Benchmark for hexagonal LiIO3

Electronic dielectric constant. Calculations give 3.43 with DFT-r2SCAN, 3.639 with DFT-PBE, 4.35 with DFT (LDA), 4.08 with DFT-PBEsol, 3.94 with revPBE+D3, 3.07 with RPBE, 3.16 with PBE0, 3.17 with DFT-HSE06, 3.99 with r2SCAN with independent particles and r2SCAN's gap, on the r2SCAN structure, 3.52 with r2SCAN, on the r2SCAN+D4 structure, 3.44 with HSE06+D3, 3.29 with r2SCANh, 3.58 with r2SCAN, on the r2SCAN+rVV10 structure and 3.55 with r2SCAN+D3. In the lab it is 3.06 (along c, measured optical dielectric tensor) and 3.61 (in the basal plane, measured optical dielectric tensor).

Lattice constant a. Calculations give 5.317 Å with DFT (LDA), 5.438 Å with r2SCAN+D3, 5.521 Å with DFT-PBE, 5.436 Å with r2SCAN+rVV10, 5.443 Å with revPBE+D3, 5.49 Å with DFT-HSE06, 5.485 Å with PBE0, 5.464 Å with r2SCANh, 5.476 Å with DFT-r2SCAN, 5.404 Å with DFT-PBEsol, 5.401 Å with HSEsol, 5.677 Å with revPBE, 5.449 Å with r2SCAN0 and 5.622 Å with BLYP. In the lab it is 5.481 Å.

Transverse speed of sound. Calculations give 2.515 km/s with PET-OMAD-S (machine-learned potential), 2.4 km/s with DFT-PBEsol and 2.3 km/s with DFT-r2SCAN. Experiment gives 2.24 km/s (hexagonal, 298 K, Hill average of measured adiabatic single-crystal elastic constants) and 2.205 km/s (hexagonal, 293 K, Hill average from single-crystal elastic constants, ultrasonic pulse).